Simulation summary

[r2SCAN] ZnGaPS in R3m, biaxial ε∥ = -1.5%, (0001) plane: volume per atom = 19.6 Å^3/atom
[r2SCAN] Cu2S in Pn-3m, -3% biaxial strain in the (001) plane: volume per atom = 19.6 Å^3/atom; vs experiment: unstrained Cu2S (P43212): volume 15.02 Å³/atom (diffraction)
[PBEsol] Ti2Mo2CN in Imm2, biaxial ε∥ = +0.8%, (100) plane: volume per atom = 12.4 Å^3/atom
[PBEsol] sodium aluminum telluride NaAlTe2 in I4/mcm, uniaxially strained by +1.5% along [100]: volume per atom = 27.9 Å^3/atom
[PBE] spinel Y2ZnSe4: volume per atom = 27.4 Å^3/atom
[WC] Ti-Zn compound Ti3Zn in Pmm2, biaxial ε∥ = +0.75%, (001) plane: volume per atom = 16.1 Å^3/atom
[PBE] Ge2N2O in Cmc21, biaxial ε∥ = -2%, (010) plane: volume per atom = 13.9 Å^3/atom; vs experiment: unstrained Ge2N2O (Cmc21): volume 13.68 Å³/atom (diffraction)
[PBE] Sn2Si3C2Ge3 in R3m, biaxial ε∥ = +2.4%, (0001) plane: volume per atom = 20.8 Å^3/atom
[r2SCAN] SnSi2N4 in P21/m: volume per atom = 12.3 Å^3/atom
[PET-MAD-S 1.6 (machine-learned potential)] forsterite (Mg2SiO4) in Pnma: volume per atom = 10.3 Å^3/atom; vs experiment: volume 10.37 Å³/atom (diffraction)
[PBE] SnGeSi2O8 in C2, biaxial ε∥ = -2%, (010) plane: volume per atom = 15.7 Å^3/atom
[PBEsol] barium strontium zirconium oxide BaSrZr2O6 in Imm2, under 8 GPa pressure: volume per atom = 13.5 Å^3/atom